Within r2SCAN meta-GGA, the (01-1) surface of Na13Pb2 in P-1 is found to have a work function of 2.50 eV.
Within r2SCAN meta-GGA, the (110) surface of MnNi₇ in Fm-3m is found to have a surface energy of 2.43 J/m^2.
zinc tantalate in Imm2 was studied in r2SCAN meta-GGA, where its modulus of rigidity (G) equals 80 GPa and its elastic modulus (E) equals 211 GPa.
Sr₄Cr₃O₉ in C2 (element: Cr) was studied in PBEsol+U+V, where its average linear-response Hubbard U equals 6.54 eV, its average metal–ligand intersite Hubbard V from linear response equals 1.15 eV and its d-projected weight at the valence-band maximum (VBM) within PBEsol+U+V equals 14 %.
Within r2SCAN meta-GGA, K₂LiBO₃ in C2 is found to have a net magnetization of 0.00 μB per atom.
Within r2SCAN meta-GGA, ZrTi₂Al₅ in I4/mmm is found to have a modulus of rigidity (G) of 85 GPa and an elastic modulus (E) of 205 GPa.
Within r²SCAN+rVV10, ordered Hg₀.₇₅Zn₀.₂₅S in P-43m is found to have a modulus of rigidity (G) of 17 GPa and an elastic modulus (E) of 47 GPa.
ScCu₄Hg in F-43m was studied in r2SCAN meta-GGA, where its ΔEf equals -0.23 eV/atom.
Within r2SCAN meta-GGA, ordered ZnGeAs₀.₅P₁.₅ in C2 is found to have a modulus of rigidity (G) of 52 GPa and an elastic modulus (E) of 129 GPa.
Within r2SCAN meta-GGA, Ca₂MgO₃ in P-3m1 is found to have a mean atomic volume of 12.2 Å³ per atom.
Within r2SCAN meta-GGA, MgTiRh in P4/nmm is found to have a ρ_calc of 5.97 g/cc, a decomposition energy (negative if stable) of -6 meV per atom, an E_coh of 4.55 eV/atom and a DOS at EF of 0.50 per eV per atom.
Within r2SCAN meta-GGA, Mn₅Ir in Cmmm is found to have a compression modulus of 108 GPa.
Within r²SCAN+rVV10, Ba₂AlH₇ in C2/c is found to have a ρ_calc of 3.71 g/cc, a decomposition energy (negative if stable) of -30 meV per atom and an E_coh of 3.01 eV/atom.
Within r²SCAN+rVV10, L21 Co₂NbGa is found to have a ρ_calc of 9.04 g/cc, a decomposition energy (negative if stable) of -108 meV per atom, an E_coh of 5.28 eV/atom and a DOS at EF of 0.20 per eV per atom.
Within r²SCAN+U, Fe₃O₂(O₂)₃ in R-3m is found to have a net magnetization of 0.00 μB per atom.
Within r²SCAN+U+rVV10, CaTiF₅ in C2/c is found to have a modulus of rigidity (G) of 29 GPa and an elastic modulus (E) of 78 GPa.
Within AFQMC on cohesion (against r²SCAN+rVV10), CdGaAlS4 in I-4 is found to have an AFQMC correction to the cohesive energy of -0.06 eV/atom.
Within DD-RSH-CAM with spin-orbit coupling, BeCdSi₂As₄ in I-4 is found to have a theoretical DD-RSH-CAM minimum direct gap minus fundamental gap of 0.04 eV.
Within r2SCAN meta-GGA, the (130) surface of ZrGe2 in Cmcm is found to have a work function of 4.16 eV.
Li₂MgCl₄ in Imma was studied in r²SCAN+rVV10, where its compression modulus equals 34 GPa.
Within r2SCAN meta-GGA, Zr₃TlC₂ in P6₃/mmc is found to have a ΔEf of -0.86 eV/atom.
In the lab, Sr2Mn2O5 (Pbam) shows a volume of 12.58 Å³/atom (diffraction). Within r2SCAN meta-GGA, Sr₂Mn₂O₅ in Pbam is found to have a mean atomic volume of 12.5 Å³ per atom.
Within r2SCAN meta-GGA, Ca₁₀Si₃O₁₂(SO₄)₃F₂ in Pm is found to have a ΔEf of -2.98 eV/atom.
When NaCaPO4 (Pna21) is measured, the volume is 12.04 Å³/atom (diffraction). Within r2SCAN meta-GGA, sodium calcium orthophosphate in Cmcm is found to have a mean atomic volume of 12.6 Å³ per atom.